Q: What does HISS give for AgCuAu2Sn2 in Cmme?
A: The theoretical energy gap is 0.00 eV.

Q: What does BLYP give for BaCu$_{2}$Ni in R$\bar{3}$m, rhombohedral?
A: The theoretical energy gap is 0.00 eV.

Q: What does HSEsol give for a (111) slab of In$_{2}$Mg$_{6}$N in Fm$\bar{3}$m, cubic (5.1 Å slab)?
A: The theoretical energy gap is 0.00 eV.

Task: estimate the HISS result for TiPd2 in I4/mmm.
Answer: theoretical energy gap 0.00 eV

Q: What does HSE give for AgCuSr$_{2}$Zn in Cm, monoclinic?
A: The theoretical energy gap is 0.00 eV.

Task: estimate the GGA-PBEsol result for the (100) surface of Ti2Ru in I4/mmm (7.6 Å film).
Answer: theoretical energy gap 0.00 eV

Task: estimate the HSE result for a (110) slab of Ge$_{3}$Si$_{2}$Sn in C2/m, monoclinic (7.9 Å layer with hydrogen surface passivation).
Answer: theoretical energy gap 1.58 eV

Task: estimate the GGA-PBEsol result for a (101)-oriented film of Au$_{4}$Fe (~8 Å thick ({551} of the parent cubic lattice), outermost Au replaced by Cu).
Answer: theoretical energy gap 0.00 eV

Q: What does HSE give for Mo$_{2}$Pt$_{5}$Rh$_{2}$ in C2/m, monoclinic?
A: The theoretical energy gap is 0.00 eV.

Task: estimate the GGA-PBEsol result for the (001) surface of TaV5W6 in Immm (19.6 Å film).
Answer: theoretical energy gap 0.00 eV

Q: What does GGA-PBEsol give for CuNb$_{8}$ in Fmmm, orthorhombic?
A: The theoretical energy gap is 0.00 eV.

Task: estimate the EV93 result for SrZnO$_{2}$ (strontium zincate) in R$\bar{3}$m, rhombohedral.
Answer: theoretical energy gap 2.79 eV
Measurements on SrZnO2 (Pnma) find a band gap of 3.95 eV (nanostructure, optical absorption edge).

Q: What does mTASK give for Be$_{3}$Hg$_{2}$Se$_{3}$Te$_{2}$ in Cm, monoclinic?
A: The theoretical energy gap is 1.37 eV.

Task: estimate the HSE result for a (11$\bar{2}$0) slab of In$_{2}$TaTi$_{3}$ in P$\bar{3}$m1, trigonal (9.3 Å slab).
Answer: theoretical energy gap 0.00 eV

Task: estimate the GGA-PBEsol result for the (111) surface of Co3Pd in Pm-3m (8.3 Å film).
Answer: theoretical energy gap 0.00 eV

Task: estimate the GGA-PBEsol result for a (100)-oriented film of CaMgSb$_{2}$ (~9 Å thick ({100} of the parent tetragonal lattice), outermost Mg replaced by Cd) (remark: doubtful: the gap is so narrow that the bands may be crossed or inverted).
Answer: theoretical energy gap 0.04 eV